compound; space group; case; method; remark; result; lab value
monoclinic La2ScInO6; P21/c; -; HSE06; -; calculated band gap 5.2 eV; -
La2Co2ZnCd; P-3m1; -; r2SCAN; doubtful: a missing or small moment may come from starting with too little spin, or none; density of states within about 0.4 eV of the Fermi level 0.959 states/eV per atom; -
hexagonal InGaS3; P61; -4.5% uniaxial strain along [0001], other dimensions held; WC; -; calculated band gap 2.1 eV; unstrained InGaS3 (P61): band gap 2.73 eV (imaging spectroscopic ellipsometry)
C7H3IN4; P21; at 3 GPa; HISS; -; "calculated smallest direct gap 3.680 eV; hole mass (harmonic mean over directions) 1.235 m_e"; -